First-principles data

SnGeSi₆ (P-42m, #111), biaxially strained by +2.4% in the (001) plane by r²SCAN => lattice parameter a 5.739 angstrom, c lattice constant 5.508 angstrom, volumetric mass density 3.294 g/cm³, average nearest-neighbor distance 2.431 angstrom, shortest Ge nearest-neighbour distance 2.441 angstrom, longest center-to-vertex distance in the Ge coordination polyhedron 2.441 angstrom
SnPbGe₄S₂Te₄ (Cm, #8) by HSE => lattice parameter a 22.97 angstrom, lattice parameter b 4.165 angstrom, c lattice constant 7.222 angstrom, volumetric mass density 6.030 g/cm³, average nearest-neighbor distance 2.774 angstrom, ∠(a, c) of the conventional cell 108.3 degrees
Pd₄CuAl₃ (P4/mmm, #123) by r²SCAN => lattice parameter a 3.031 angstrom, c lattice constant 12.11 angstrom, volumetric mass density 8.511 g/cm³, average nearest-neighbor distance 2.605 angstrom
Li₇O₂Cl₃ (I4/mmm, #139) by r²SCAN => lattice parameter a 3.826 angstrom, c lattice constant 20.43 angstrom, volumetric mass density 2.076 g/cm³, average nearest-neighbor distance 2.074 angstrom, shortest O nearest-neighbour distance 1.891 angstrom, longest center-to-vertex distance in the O coordination polyhedron 1.930 angstrom
LaYPd2 (Amm2) by r²SCAN => lattice parameter a 4.640 angstrom, lattice parameter b 3.839 angstrom, c lattice constant 10.75 angstrom, volumetric mass density 7.641 g/cm³, average nearest-neighbor distance 2.972 angstrom
PdAuIn₂ (P-3m1, #164), biaxially strained by -3% in the (0001) plane by r²SCAN => lattice parameter a 4.103 angstrom, c lattice constant 5.703 angstrom, volumetric mass density 10.64 g/cm³, average nearest-neighbor distance 2.745 angstrom, shortest In nearest-neighbour distance 2.724 angstrom, longest center-to-vertex distance in the In coordination polyhedron 2.807 angstrom
Ru2Ni (P-62m) by r²SCAN => lattice parameter a 4.584 angstrom, c lattice constant 4.154 angstrom, volumetric mass density 11.46 g/cm³, average nearest-neighbor distance 2.574 angstrom
Sr₂Zn₂GeSn (P-6m2, #187) by GGA-PBEsol => lattice parameter a 4.453 angstrom, c lattice constant 8.922 angstrom, volumetric mass density 5.390 g/cm³, average nearest-neighbor distance 2.832 angstrom
Mg₃ZnO₄ (C2/m, #12), biaxially strained by -0.75% in the (100) plane by r²SCAN => lattice parameter a 9.914 angstrom, lattice parameter b 2.961 angstrom, c lattice constant 5.124 angstrom, volumetric mass density 4.535 g/cm³, average nearest-neighbor distance 2.091 angstrom, shortest O nearest-neighbour distance 2.082 angstrom
Sn₅Si₂C (P3m1, #156) by r²SCAN => lattice parameter a 4.172 angstrom, c lattice constant 13.91 angstrom, volumetric mass density 5.242 g/cm³, average nearest-neighbor distance 2.414 angstrom, shortest C nearest-neighbour distance 1.893 angstrom, longest center-to-vertex distance in the C coordination polyhedron 1.893 angstrom
Si₅C₃ (R3m, #160), uniaxial [0001] strain of -1% by r²SCAN => lattice parameter a 3.175 angstrom, c lattice constant 33.92 angstrom, volumetric mass density 2.968 g/cm³, average nearest-neighbor distance 1.882 angstrom, shortest C nearest-neighbour distance 1.629 angstrom, longest center-to-vertex distance in the C coordination polyhedron 1.928 angstrom
Hf₆CuAg₅ (Cmm2, #35) by r²SCAN => lattice parameter a 4.809 angstrom, lattice parameter b 14.42 angstrom, c lattice constant 6.546 angstrom, volumetric mass density 12.25 g/cm³, average nearest-neighbor distance 2.825 angstrom
ZrGaAl2 (I4/mmm) by GGA-PBEsol => lattice parameter a 3.894 angstrom, c lattice constant 9.081 angstrom, volumetric mass density 5.184 g/cm³, average nearest-neighbor distance 2.753 angstrom
RuSn₂ (I4/mcm, #140) by r²SCAN => lattice parameter a 6.379 angstrom, c lattice constant 5.771 angstrom, volumetric mass density 9.572 g/cm³, average nearest-neighbor distance 2.790 angstrom [experiment: a = 6.389, c = 5.693 Å (diffraction)]
GaAlS2Se (Cm), +1% biaxial strain in the (100) plane by r²SCAN => lattice parameter a 12.41 angstrom, lattice parameter b 3.789 angstrom, c lattice constant 5.533 angstrom, volumetric mass density 3.384 g/cm³, average nearest-neighbor distance 2.267 angstrom, shortest Ga nearest-neighbour distance 2.210 angstrom
SiC (P4₂/mnm, #136) by r²SCAN => lattice parameter a 5.287 angstrom, c lattice constant 3.075 angstrom, volumetric mass density 3.098 g/cm³, average nearest-neighbor distance 1.859 angstrom, shortest Si nearest-neighbour distance 1.859 angstrom, longest center-to-vertex distance in the Si coordination polyhedron 1.906 angstrom [experiment: SiC (6H, P63mc): density 3210 kg/m³ (300 K)]
VAl (Cm, #8) by r²SCAN => lattice parameter a 9.449 angstrom, lattice parameter b 3.253 angstrom, c lattice constant 5.791 angstrom, volumetric mass density 4.577 g/cm³, average nearest-neighbor distance 2.572 angstrom, ∠(a, c) of the conventional cell 107.6 degrees
Mg3NSb (Pm-3m), at 6 GPa by r²SCAN => lattice parameter a 4.253 angstrom, volumetric mass density 4.505 g/cm³, average nearest-neighbor distance 2.303 angstrom, shortest Sb nearest-neighbour distance 3.007 angstrom, longest center-to-vertex distance in the Sb coordination polyhedron 3.007 angstrom, relative volume variation -5.877 %
AlBN2 (Cm), +0.5% biaxial strain in the (010) plane by rev-vdW-DF2 => lattice parameter a 11.39 angstrom, lattice parameter b 2.672 angstrom, c lattice constant 4.934 angstrom, volumetric mass density 3.086 g/cm³, average nearest-neighbor distance 1.595 angstrom, shortest Al nearest-neighbour distance 1.872 angstrom
RuPSe (P2₁/c, #14), biaxially strained by +1.5% in the (001) plane by r²SCAN => lattice parameter a 6.025 angstrom, lattice parameter b 6.038 angstrom, c lattice constant 6.002 angstrom, volumetric mass density 6.950 g/cm³, average nearest-neighbor distance 2.409 angstrom, shortest P nearest-neighbour distance 2.402 angstrom [experiment: unstrained RuPSe (arsenopyrite type, P21/c): density 7.14 g/cm³ (298 K, X-ray density)]
Sr₃ZrAl₂O₉ (P-3m1, #164) by r²SCAN => lattice parameter a 5.521 angstrom, c lattice constant 6.804 angstrom, volumetric mass density 5.103 g/cm³, average nearest-neighbor distance 2.069 angstrom, Sr–neighbour distance averaged over the 12 closest atoms 2.768 angstrom
NaAuPbTe2 (P2/c) by r²SCAN => lattice parameter a 7.940 angstrom, lattice parameter b 4.987 angstrom, c lattice constant 8.338 angstrom, volumetric mass density 6.980 g/cm³, average nearest-neighbor distance 2.820 angstrom, ∠(a, c) of the conventional cell 100.5 degrees
ZnN₂F₂ (C2/m, #12) by r2SCAN+D3(BJ) => lattice parameter a 5.481 angstrom, lattice parameter b 3.165 angstrom, c lattice constant 7.948 angstrom, volumetric mass density 3.165 g/cm³, average nearest-neighbor distance 1.669 angstrom, Zn–neighbour distance averaged over the 6 closest atoms 2.053 angstrom
B11 TiAu (P4/nmm, #129) by r²SCAN => lattice parameter a 3.328 angstrom, c lattice constant 6.091 angstrom, volumetric mass density 12.05 g/cm³, average nearest-neighbor distance 2.721 angstrom [experiment: a = 3.33 Å (TiCu type (B11), room-temperature phase)]